Computed values

Q: What does DFT (r2SCAN) give for In3Ga2Al2As7 (I-4m2)?
A: The lattice constant a is 4.137 Å, the c lattice constant is 41.11 Å, the mass density is 5.014 g cm⁻³ and the average nearest-neighbor distance ⟨dNN⟩ is 2.515 Å.

Q: What does DFT (r2SCAN) give for AgSbS (C2/m) (at p = 1.5 GPa)?
A: The lattice constant a is 7.402 Å, the length of lattice vector b is 4.385 Å, the c lattice constant is 8.649 Å, the mass density is 6.194 g cm⁻³, the average nearest-neighbor distance ⟨dNN⟩ is 2.495 Å and the distance from antimony to the closest atom in its first coordination shell is 2.499 Å.

Q: What does DFT (r2SCAN) give for potassium copper sulfide (KCuS) (Cmcm)?
A: The lattice constant a is 6.271 Å, the length of lattice vector b is 11.15 Å, the c lattice constant is 5.282 Å, the mass density is 2.422 g cm⁻³ and the average nearest-neighbor distance ⟨dNN⟩ is 2.479 Å.

Q: What does DFT (PBEsol) give for barium zirconium phosphide (BaZrP2) (R-3m)?
A: The lattice constant a is 3.919 Å, the c lattice constant is 21.53 Å, the mass density is 5.054 g cm⁻³ and the average nearest-neighbor distance ⟨dNN⟩ is 2.789 Å.

Q: What does DFT (r2SCAN) give for Cu2HgSnSe3Te (Cm) (-1.5% equibiaxial strain in (010))?
A: The lattice constant a is 8.314 Å, the length of lattice vector b is 8.544 Å, the c lattice constant is 7.079 Å, the mass density is 6.575 g cm⁻³, the average nearest-neighbor distance ⟨dNN⟩ is 2.482 Å and the distance from selenium to the closest atom in its first coordination shell is 2.398 Å.

Task: estimate the DFT (r2SCAN) result for BeCdZn2S4 (R3m) (+3% biaxial strain in the (0001) plane).
Answer: lattice constant a 3.901 Å, c lattice constant 37.20 Å, mass density 3.865 g cm⁻³, average nearest-neighbor distance ⟨dNN⟩ 2.288 Å, distance from sulfur to the closest atom in its first coordination shell 2.075 Å and first-shell S bond distance (max.) 2.519 Å

Q: What does DFT (r2SCAN) give for LaScPt2Zn intermetallic (I-4m2) (+3% equibiaxial strain in (001))?
A: The lattice constant a is 4.215 Å, the c lattice constant is 12.04 Å, the mass density is 9.926 g cm⁻³, the average nearest-neighbor distance ⟨dNN⟩ is 2.800 Å, the distance from zinc to the closest atom in its first coordination shell is 2.682 Å and the first-shell Zn bond distance (max.) is 2.981 Å.

Task: estimate the DFT (r2SCAN) result for Al2Ga2P2AsSb (Pmm2).
Answer: lattice constant a 4.018 Å, length of lattice vector b 8.047 Å, c lattice constant 5.687 Å, mass density 4.082 g cm⁻³ and average nearest-neighbor distance ⟨dNN⟩ 2.433 Å

Task: estimate the DFT (PBEsol) result for LaTaSbO (P4/nmm).
Answer: lattice constant a 4.083 Å, c lattice constant 9.959 Å, mass density 9.154 g cm⁻³ and average nearest-neighbor distance ⟨dNN⟩ 2.599 Å

Q: What does DFT (r2SCAN) give for SnSi8C (R3m)?
A: The lattice constant a is 3.785 Å, the c lattice constant is 47.00 Å, the mass density is 3.036 g cm⁻³ and the average nearest-neighbor distance ⟨dNN⟩ is 2.253 Å.

Task: estimate the DFT (r2SCAN) result for ordered Cd0.2Mg0.8Se0.2Te0.8 (I4/mmm) (at p = 4 GPa).
Answer: lattice constant a 4.086 Å, c lattice constant 28.77 Å, mass density 5.527 g cm⁻³, average nearest-neighbor distance ⟨dNN⟩ 2.817 Å and mean Cd-site bond distance (CN = 6) 2.883 Å

Task: estimate the DFT (r2SCAN) result for zirconium niobium aluminum carbide (ZrNbAlC) (P-6m2).
Answer: lattice constant a 3.195 Å, c lattice constant 14.30 Å, mass density 5.862 g cm⁻³ and average nearest-neighbor distance ⟨dNN⟩ 2.410 Å

Q: What does DFT (r2SCAN) give for SrAu5 intermetallic (F-43m)?
A: The lattice constant a is 7.895 Å, the mass density is 14.47 g cm⁻³ and the average nearest-neighbor distance ⟨dNN⟩ is 2.944 Å.

Task: estimate the DFT (r2SCAN) result for foordite SnNb2O6 (-3% equibiaxial strain in (001)).
Answer: lattice constant a 16.65 Å, length of lattice vector b 4.744 Å, c lattice constant 5.726 Å, mass density 5.881 g cm⁻³, average nearest-neighbor distance ⟨dNN⟩ 1.898 Å and distance from tin to the closest atom in its first coordination shell 2.134 Å
In the lab, SnNb2O6 (C2/c) shows a = 17.12 Å (film, 20 nm, X-ray diffraction, on the paper's own axes).

Task: estimate the DFT (r2SCAN) result for Ta3V2CN4 (P-6m2).
Answer: lattice constant a 2.892 Å, c lattice constant 13.91 Å, mass density 11.75 g cm⁻³ and average nearest-neighbor distance ⟨dNN⟩ 2.162 Å

Task: estimate the DFT (PBEsol) result for NbCo4Al intermetallic (F-43m).
Answer: lattice constant a 6.562 Å, mass density 8.359 g cm⁻³ and average nearest-neighbor distance ⟨dNN⟩ 2.440 Å

Task: estimate the DFT (r2SCAN) result for Ge2Sn4SiC (Amm2) (-0.8% [100] uniaxial strain).
Answer: lattice constant a 4.092 Å, length of lattice vector b 8.260 Å, c lattice constant 11.84 Å, mass density 5.479 g cm⁻³, average nearest-neighbor distance ⟨dNN⟩ 2.334 Å and distance from germanium to the closest atom in its first coordination shell 2.073 Å

Task: estimate the hybrid DFT (HSE06) result for ordered PbSe0.5Te0.5 (Pmm2) (+0.8% [010] uniaxial strain).
Answer: lattice constant a 4.477 Å, length of lattice vector b 6.408 Å, c lattice constant 4.576 Å, mass density 7.854 g cm⁻³, average nearest-neighbor distance ⟨dNN⟩ 3.059 Å and distance from lead to the closest atom in its first coordination shell 2.963 Å

Q: What does DFT (PBEsol) give for scandium telluride (ScTe2) (C2/m)?
A: The lattice constant a is 7.070 Å, the length of lattice vector b is 13.52 Å, the c lattice constant is 3.898 Å, the mass density is 6.406 g cm⁻³, the average nearest-neighbor distance ⟨dNN⟩ is 2.897 Å and the mean interatomic distance between tellurium and its 4 nearest neighbouring atoms is 2.998 Å.

Task: estimate the DFT (r2SCAN) result for BaNiPF (P4/nmm).
Answer: lattice constant a 4.066 Å, c lattice constant 9.061 Å, mass density 5.454 g cm⁻³, average nearest-neighbor distance ⟨dNN⟩ 2.434 Å, distance from phosphorus to the closest atom in its first coordination shell 2.259 Å and first-shell P bond distance (max.) 2.259 Å

Task: estimate the DFT (r2SCAN) result for ordered In0.6Ga0.4P0.4Sb0.6 (R3m).
Answer: lattice constant a 4.331 Å, c lattice constant 53.40 Å, mass density 5.231 g cm⁻³ and average nearest-neighbor distance ⟨dNN⟩ 2.613 Å

Q: What does hybrid DFT (HSE06) give for beryllium zinc telluride (BeZnTe2) (I-42d)?
A: The lattice constant a is 5.905 Å, the c lattice constant is 11.67 Å, the mass density is 5.380 g cm⁻³, the average nearest-neighbor distance ⟨dNN⟩ is 2.501 Å and the mean interatomic distance between tellurium and its 4 nearest neighbouring atoms is 2.551 Å.

Q: What does DFT (r2SCAN) give for ordered Sc0.25In0.25Al0.5N (C2/m) (+1% equibiaxial strain in (001))?
A: The lattice constant a is 10.32 Å, the length of lattice vector b is 3.094 Å, the c lattice constant is 5.233 Å, the mass density is 5.452 g cm⁻³, the average nearest-neighbor distance ⟨dNN⟩ is 2.098 Å and the distance from aluminum to the closest atom in its first coordination shell is 2.045 Å.

Q: What does DFT (r2SCAN) give for Rh (P6_3/mmc) (+1% equibiaxial strain in (0001))?
A: The lattice constant a is 2.715 Å, the c lattice constant is 8.726 Å, the mass density is 12.27 g cm⁻³, the average nearest-neighbor distance ⟨dNN⟩ is 2.686 Å, the distance from rhodium to the closest atom in its first coordination shell is 2.686 Å and the first-shell Rh bond distance (max.) is 2.715 Å.
Experimentally, unstrained Rh (ccp, Fm-3m) has a density of 12.41 g/cm³ (293 K).